Within r²SCAN+rVV10 shifted to the HSE06 gap, tetragonal CaCl2 is found to have a refractive index at 589 nm (across c) of 1.66 and a refractive index at 589 nm (along c) of 1.68. Experimentally, CaCl2 (Pnnm) has a refractive index of 1.52 (at 589 nm, 298 K). Experimentally, CaCl2 (hydrophilite, Pnnm) has a refractive index of 1.605 (at 589 nm). Within r²SCAN shifted to the HSE06 gap, GdHTe (space group P-6m2, hexagonal) is found to have a refractive index at 589 nm (across c) of 3.36 and a refractive index at 589 nm (along c) of 3.53. Within r²SCAN shifted to the HSE06 gap, GdTiO3Cl (space group C2/m) is found to have a refractive index at 589 nm (at 41° from c) of 2.06, a refractive index at 589 nm (along b) of 2.07 and a refractive index at 589 nm (at 25° from a) of 2.11. TbScO3 (space group Pnma) was studied in r²SCAN shifted to the HSE06 gap, where its refractive index at 589 nm (along a) equals 2.05, its refractive index at 589 nm (along b) equals 2.00 and its refractive index at 589 nm (along c) equals 2.05. As measured, TbScO3 (Pnma) has a refractive index of 2.11 (film, ellipsometry at 400 nm). Y2NiPdO6 (space group P21/c) was studied in r²SCAN+U shifted to the HSE06 gap, where its refractive index at 589 nm (nearly perpendicular to the ab plane) equals 2.58, its refractive index at 589 nm (at 7° from a) equals 2.60 and its refractive index at 589 nm (along b) equals 2.67. Na3LiPu2S6 (space group C2/m, monoclinic) was studied in r²SCAN shifted to the HSE06 gap, where its refractive index at 589 nm (perpendicular to the ab plane) equals 2.44, its refractive index at 589 nm (along b) equals 3.12 and its refractive index at 589 nm (along a) equals 3.49. Within r²SCAN+rVV10 shifted to the HSE06 gap, ordered W0.25Mo0.75Se2 (space group P-6m2, hexagonal) is found to have a refractive index at 589 nm (across c) of 4.73 and a refractive index at 589 nm (along c) of 3.39. Within r²SCAN+rVV10 shifted to the HSE06 gap, BaGa2Se4 (space group Cccm, orthorhombic) is found to have a refractive index at 589 nm (along a) of 2.61, a refractive index at 589 nm (along b) of 2.42 and a refractive index at 589 nm (along c) of 2.43. Within r²SCAN shifted to the HSE06 gap, Na3GaRh2O6 (space group C2/m, monoclinic) is found to have a refractive index at 589 nm (perpendicular to the ab plane) of 1.99, a refractive index at 589 nm (along a) of 2.25 and a refractive index at 589 nm (along b) of 2.25. HgSnBrCl (space group Pm, monoclinic) was studied in r²SCAN+rVV10 shifted to the HSE06 gap, where its refractive index at 589 nm (at 30° from c) equals 2.72, its refractive index at 589 nm (at 54° from a) equals 3.01 and its refractive index at 589 nm (along b) equals 3.71. Within r²SCAN+U shifted to the HSE06 gap, CaFe2O(BO3)2 (space group R32, rhombohedral) is found to have a refractive index at 589 nm (across c) of 1.69 and a refractive index at 589 nm (along c) of 1.80. CsMn2PuCl8 (space group R-3) was studied in r²SCAN+U+rVV10 shifted to the HSE06 gap, where its refractive index at 589 nm (across c) equals 1.70 and its refractive index at 589 nm (along c) equals 1.71.